* KInS2 (space group R-3m), (11-20) surface, 7.8 Å film: DFT-LDA ionization energy 5.3 eV
* SnHfTi2O8 (space group P3m1): DFT (PBEsol) density 2.699 g/cm³, mean distance to the nearest neighbour 1.823 Å, lattice constant a 6.099 Å, lattice constant c 9.951 Å, mean distance from Hf to its 4 nearest neighbours 1.933 Å, mean distance from Ti to its 4 nearest neighbours 1.802 Å
* Li9Si4 (space group P63/mmc): PW91 volume 15 Å³ per atom
* NiCoPtAl3 (space group P4mm), (110) slab, 4.1 Å film: DFT (PBE) work function 4.8 eV
* HfWC (space group P3m1): SevenNet-l3i5 (machine-learned potential) bulk modulus 246 GPa
* lutetium trifluoride (LuF3) (space group P-3c1), (0001) slab, 3.4 Å film: optB88-vdW (remark: doubtful: it includes the strain energy of another functional's geometry) surface energy 0.7 J/m²
* VPt3 (space group Pm-3m): DFT (PBE) volume 15 Å³ per atom; vs experiment: volume 14.49 Å³/atom (diffraction)
* AgCu7O4 (space group C2/m), neutral Ag-on-Cu antisite (site 4 of 4), 36-atom cell, from the pure elements: DFT-LDA (remark: doubtful: it includes the strain energy of another functional's geometry) formation energy 0.4 eV
* rock-salt titanium mononitride (space group Fm-3m), (001) slab, 8.4 Å film: DFT (PBE) (remark: doubtful: it includes the strain energy of another functional's geometry) surface energy 1.3 J/m²
* 4H-germanium, neutral V(Ge) (site 1 of 2), 32-atom cell, from the pure elements: DFT (PBEsol) (remark: doubtful: it includes the strain energy of another functional's geometry) formation energy 2.1 eV
* In3Ga2AlAs6 (space group P-4m2), Ge(As) (site 2 of 3), 1 in 12: DFT (PBEsol) substitution energy 1.1 eV
* Fe4Co (space group I4/m): MEAM (force field) volume 12 Å³ per atom